DFT results

| compound | space group | system | theory | atomic volume [Å³/atom] | expt. |
|---|---|---|---|---|---|
| Ca6Te2Se3 | C2/m | - | DFT-PBEsol | 29.3 | - |
| CsY2TlTe4 | P-6m2 | - | DFT-PBEsol | 35.3 | - |
| ZrRuAu2 | P4/mmm | - | r2SCAN+SOC | 16.8 | - |
| zinc silicon nitride | P3m1 | at 9 GPa | PET-MAD-S 1.6 (machine-learned potential) | 10.0 | - |
| AcLuS3 | Cmcm | - | DFT-HSE06 | 24.8 | - |
| BaZn2Al2 | P4/mmm | - | DFT-PBEsol | 21.5 | - |
| aluminum tetraoxycarbide | Cmc21 | +1% uniaxial strain along [010] | DFT-PBEsol | 12.5 | unstrained Al4CO4 (Cmc21): volume 12.46 Å³/atom (diffraction) |
| VPd2Pt | P4/mmm | -1.6% biaxial strain in the (100) plane | DFT-HSE06 | 14.5 | - |
| Cs2NaNbSe4 | I-42m | - | DFT-PBEsol | 33.8 | - |
| AgNi2InSb | P3m1 | - | DFT-r2SCAN | 17.0 | - |
| Ta2NbWS6 | R3 | - | DFT-HSE06 | 17.3 | - |
| anatase titanium dioxide | I41/amd | -0.8% uniaxial strain along [001] | Buckingham (force field) | 11.3 | unstrained TiO2 (I41/amd): volume 12.01 Å³/atom (diffraction) |
| CdI3 | C2 | - | DFT-r2SCAN | 45.5 | - |
| Hf3ZrC2S2 | P3m1 | - | MACE-MPA-0 (machine-learned potential) | 15.1 | - |
| PbGe | P3m1 | - | DFT-PBEsol | 28.8 | - |
| NiRhCu8 | P2/m | - | AM05 | 11.5 | - |